LiErO2 [P21/c] was studied in DFT-r2SCAN, where its V/N equals 12.5 Å3/atom. Experiment gives LiErO2 (P21/c) a volume of 12.66 Å³/atom (diffraction). Fe4O24P7 [P-1] was studied in r2SCAN+U, where its calculated density equals 3.09 g/cm3 and its decomposition energy (negative if stable) equals 29 meV per atom. Within DFT-r2SCAN, La2I3Cl3 [P-6] is found to have a formation energy from the elements of -2.26 eV/atom. Within DFT-HSE06, CuCd2InS4 [Cm] is found to have a magnetization M of 0.00 μB/atom. Within DFT-r2SCAN, Pt3Zr5 [P63/mcm] is found to have a V/N of 19.9 Å3/atom. Within r2SCAN+rVV10, the (112) face of HfOSc3 [P4/mmm] is found to have an E_surf of 1.65 J m-2. The (241) surface of Y2MoO6 [C2/c] was studied in DFT-r2SCAN, where its E_surf equals 0.99 J m-2. Within r2SCAN+rVV10, the (011) surface of KMnCl3 [Pnma] is found to have an E_surf of 0.35 J m-2. Bi5Se5S2 [C2/m] was studied in Meep, on r2SCAN+rVV10, where its polarization extinction ratio (PER) of the wire grid at 193 nm equals 8.6 dB and its transmission of the wire grid at 193 nm equals 23 %. Within DFT-r2SCAN, CIn2OTi4 [P-3m1] is found to have a formation energy from the elements of -1.11 eV/atom. CaCu2O6Sc2 [I4/mmm] was studied in r2SCAN+U, where its calculated direct gap Eg^dir equals 1.88 eV. Al2BaO8Ti2 [P-3] was studied in DFT-r2SCAN, where its calculated density equals 3.24 g/cm3, its decomposition energy (negative if stable) equals 60 meV per atom and its cohesive energy (E_coh) equals 6.48 eV/atom.